{"formula": "Hg5Hf9C8", "sg": "#164", "xc": "DFT-r2SCAN", "mean atomic volume [Å^3/atom]": 15.9}
{"formula": "Cd3In3As2PSe3", "sg": "Cm", "xc": "DFT-r2SCAN", "mean atomic volume [Å^3/atom]": 28.2}
{"formula": "Cu5Pt4", "sg": "#139", "xc": "DFT-r2SCAN", "mean atomic volume [Å^3/atom]": 13.2}
{"formula": "W12GaY11O48", "sg": "#8", "xc": "r2SCAN+U", "mean atomic volume [Å^3/atom]": 13.0}
{"formula": "ZnCs4Se3", "sg": "#11", "xc": "DFT-r2SCAN", "mean atomic volume [Å^3/atom]": 42.6}
{"formula": "Ni2CoSc2Si", "sg": "#38", "xc": "DFT-r2SCAN", "mean atomic volume [Å^3/atom]": 13.6}
{"formula": "Al7Ga8Ag15LaLiSe32", "sg": "#3", "xc": "HSEsol", "mean atomic volume [Å^3/atom]": 24.4}
{"formula": "SnZr18As9Te17", "sg": "#156", "xc": "DFT-r2SCAN", "mean atomic volume [Å^3/atom]": 27.4}
{"formula": "SrMn3P4O14", "sg": "#14", "xc": "r2SCAN+U", "mean atomic volume [Å^3/atom]": 12.3, "expt.": "volume = 12.17 Å³/atom (293 K, diffraction)"}
{"formula": "ZrMgSb2", "sg": "#166", "xc": "r2SCAN+rVV10", "mean atomic volume [Å^3/atom]": 25.5}
{"formula": "LaO", "sg": "#156", "xc": "r2SCAN+rVV10", "mean atomic volume [Å^3/atom]": 20.4}
{"formula": "K4PdP2O8", "sg": "#12", "xc": "DFT-HSE06", "mean atomic volume [Å^3/atom]": 17.1}